Measurements on KNbO3 (perovskite, Amm2) find a static permittivity of 700 (298 K). At the PBEsol level, rhombohedral KNbO<sub>3</sub> shows a static relative permittivity of 43.7.

In experiments on NiZr2 (I4/mcm), the volume is 18.47 Å³/atom (diffraction). According to SevenNet-l3i5 (machine-learned potential), CuAl2-type NiZr<sub>2</sub> has a V/N of 18.5 Å^3/atom.

According to LDA, Ge<sub>2</sub>Sn<sub>4</sub>Se<sub>5</sub>Te (No. 156) has a ΔE<sub>f</sub> of -0.30 eV per atom.

At the PBEsol level, W<sub>2</sub>Al (No. 140) shows a V/N of 15.1 Å^3/atom.

At the r2SCAN level, Sc<sub>2</sub>CuGa<sub>3</sub> (No. 156) (on the lattice of Sc2AuGa3) shows a computed band gap of 0.00 eV.

According to PBEsol, HfIr<sub>4</sub>Al<sub>3</sub> (No. 123) has an elastic stiffness c33 of 331.6 GPa, an elastic stiffness c44 of 113.3 GPa, a Voigt-Reuss-Hill Poisson ratio ν<sub>VRH</sub> of 0.303, a longitudinal acoustic velocity (polycrystalline average) of 5.099 km/s, a transverse acoustic velocity v<sub>T</sub> in polycrystalline form of 2.711 km/s and a Debye characteristic temperature from elastic data of 370.8 K.

At the DSH level, Na<sub>2</sub>SrGeI<sub>6</sub> (No. 146) shows a computed band gap of 4.63 eV.

At the r2SCAN0 level, Au<sub>2</sub>ZnSiS<sub>4</sub> (No. 31) (-3.6% biaxial strain in the (001) plane, other dimensions held) shows a computed band gap of 3.30 eV.

Measurements on InP (F-43m) find a shear modulus of 34 GPa and a Young's modulus of 89 GPa. According to PBEsol, rock-salt InP (No. 225) has a density of states N(E) averaged over approximately E<sub>F</sub> ± 0.2 eV of 0.531 states/eV per atom, a ⟨v<sub>F</sub>⟩ of 7.500 10⁵ m/s, a shear modulus (VRH average) of 39.53 GPa, a Hill Young's modulus E<sub>H</sub> of 102.7 GPa, an elastic stiffness c11 of 174.2 GPa and an elastic stiffness c12 of 40.92 GPa.

According to r2SCAN+rVV10, BaAg<sub>2</sub>AuZn (No. 107) has a V/N of 23.1 Å^3/atom.

At the AM05 level, CsMgAgS<sub>2</sub> (No. 67) (-1.5% biaxial strain in the (010) plane) shows a strain energy of 1.927 meV per atom and a direction-averaged in-plane stress σ<sub>ip</sub> (positive for tension) of -0.781 GPa.

At the LDA level, In<sub>5</sub>GaAs<sub>6</sub> (No. 115) shows a ΔE<sub>f</sub> of -0.22 eV per atom.

According to HSE06, Ta<sub>2</sub>PdAu<sub>3</sub> (No. 99) (remark: without LO-TO splitting) has a top zone-centre optical mode of 177 cm⁻¹.

According to PBEsol+D3(BJ), AgPO3 (C2/m) has a hole conductivity effective mass (directional harmonic mean) of 1.114 m_e.

At the BEEF-vdW level, Hf<sub>2</sub>Mo<sub>2</sub>CN<sub>2</sub> (No. 44) (on the lattice of Hf2Nb2CN2) shows a density of states N(E) averaged over approximately E<sub>F</sub> ± 0.2 eV of 0.507 states/eV per atom.

At the HSE06 level, LaPt<sub>4</sub>Zn (No. 187) (remark: doubtful: it includes the strain energy of another functional's geometry) shows a ΔE<sub>f</sub> of -0.91 eV per atom.

In experiments on CdO (Fm-3m), the optical gap is 2.29 eV (polycrystal, direct, Burstein-shifted, electron concentration 0.9 to 1.6e20 cm-3, photocurrent quantum yield spectra). According to r2SCAN, CdO (No. 225) (on the lattice of CaO) has a computed band gap of 0.00 eV.

At the MACE-MPA-0 (machine-learned potential) level, Sc<sub>3</sub>NiAl<sub>3</sub>Si<sub>2</sub> (No. 189) shows an elastic stiffness c44 of 93.23 GPa, a Voigt-Reuss-Hill Poisson ratio ν<sub>VRH</sub> of 0.220, a longitudinal acoustic velocity (polycrystalline average) of 7.256 km/s, a transverse acoustic velocity v<sub>T</sub> in polycrystalline form of 4.349 km/s and a Debye characteristic temperature from elastic data of 563.5 K.

According to r2SCAN+D3(BJ)-ATM, CuAgGe<sub>2</sub>N<sub>2</sub>O<sub>2</sub> (No. 6) has a V/N of 13.8 Å^3/atom.

According to PBEsol, Cs4KCuO2Te (P4/mmm) (remark: without LO-TO splitting) has a top zone-centre optical mode of 605 cm⁻¹.

At the HISS+SOC level, HgBe<sub>2</sub>S<sub>2</sub>Se (No. 160) shows a V/N of 18.3 Å^3/atom.

According to r2SCAN, Zn<sub>3</sub>Hg<sub>2</sub>Te<sub>5</sub> (No. 160) has a hole conductivity effective mass (directional harmonic mean) of 0.131 m_e.

According to PBEsol, ScCu<sub>2</sub>GaO<sub>4</sub> (No. 164) (+0.75% biaxial strain in the (0001) plane) has a strain energy of 0.817 meV per atom and a direction-averaged in-plane stress σ<sub>ip</sub> (positive for tension) of 1.767 GPa.

According to PBEsol, SnGe (No. 12) (at 4 GPa) has a V/N of 26.7 Å^3/atom.

According to MS2, Lu<sub>2</sub>NO (No. 166) has a ΔE<sub>f</sub> of -2.46 eV per atom.

At the PBEsol level, YInGaAlN<sub>4</sub> (No. 6) shows an average ε<sub>∞</sub> of 6.758 and a polarization-averaged long-wavelength refractive index of 2.600.

According to r2SCAN, TaNbSi<sub>3</sub>C<sub>5</sub> (No. 156) (at 6 GPa) (remark: doubtful: the average over energy may be far from the value at the Fermi level itself, and can even change the other way) has a density of states N(E) averaged over approximately E<sub>F</sub> ± 0.2 eV of 0.315 states/eV per atom.

According to PBEsol, HfZrSnC (No. 187) has a frequency of the lowest Γ-point optical mode (negative values denote imaginary frequencies) of 59.41 cm⁻¹, an ab-plane electron-phonon resistivity at 300 K of 14.06 μΩ-cm, a ρ<sub>c</sub> (phonon-limited, 300 K) of 39.94 μΩ-cm, an electron-phonon mass enhancement parameter λ of 0.393 and a mean free path of electrons at 300 K of 9.121 nm.

According to r2SCAN-L, GaCuAg4As (No. 123) has a V/N of 17.9 Å^3/atom.

At the r2SCAN level, MgPbSn<sub>4</sub>Se<sub>3</sub>S<sub>3</sub> (No. 10) shows a ΔE<sub>f</sub> of -0.61 eV per atom.

According to optB86b-vdW, L12 Mn<sub>3</sub>Ge (No. 221) (-1% biaxial strain in the (001) plane) has a V/N of 11.9 Å^3/atom.

According to r2SCAN, TlHIBr (No. 46) has a ⟨d<sub>NN</sub>⟩ for I of 2.089 Å.